Simulation summary

At the HSEsol level, CrCuTe4 [#10] (-3% biaxial strain in the (100) plane) shows a volume of 24.6 Å³/atom.

According to PET-OMat-S (machine-learned potential), In5N2PAs2 [#160] has a formation energy of 0.06 eV/atom.

According to MACE-MPA-0 (machine-learned potential), La2Au4ZnGaIn2 [#21] has a volume of 23.0 Å³/atom.

According to HSE06+D3(BJ), TiTaSe [#129] has a density of states within about 0.4 eV of the Fermi level of 0.394 states/eV per atom.

According to MACE-MPA-0 (machine-learned potential), Ta4Nb5 [P-3m1] has a shear modulus (Hill average) of 17.60 GPa, a Young's modulus (Hill average) of 51.07 GPa, an elastic constant C11 of 195.6 GPa, an elastic constant C12 of 154.7 GPa, an elastic constant C13 of 169.1 GPa and an elastic constant C33 of 188.5 GPa.

According to DFT (r2SCAN), AuPdSb [#216] has a calculated band gap of 0.00 eV.

According to hybrid DFT (HSE06), Ti6O [#162] (+2% uniaxial strain along [11-20], other dimensions held) has a density of states within about 0.2 eV of the Fermi level of 0.464 states/eV per atom, an energy relative to the unstrained cell of 4.807 meV/atom and a uniaxial stress, positive in tension of 4.996 GPa.

According to PBEsol+SOC, zinc blende indium phosphide [#216] has a calculated band gap of 0.46 eV. Experimentally, it has a band gap of 1.35 eV (300 K).

According to DFT (LDA), NiAs-type IrSn has a volume of 18.7 Å³/atom. Experimentally, it has a volume of 19.05 Å³/atom (diffraction).

According to DFT (PBEsol), YAgSn2S4 [#10] (remark: doubtful) has a mean electronic relative permittivity of 13.60 and a long-wavelength refractive index (mean over directions) of 3.688.

At the HSE12s level, Ti6Al2C [#189] shows a density of states within about 0.2 eV of the Fermi level of 0.435 states/eV per atom.

At the WC level, hawleyite (cadmium sulphide) (+4.5% shear strain between [110] and [001]) shows a calculated band gap of 0.83 eV. As measured, unstrained CdS (β, zincblende, F-43m) has a band gap of 2.5 eV.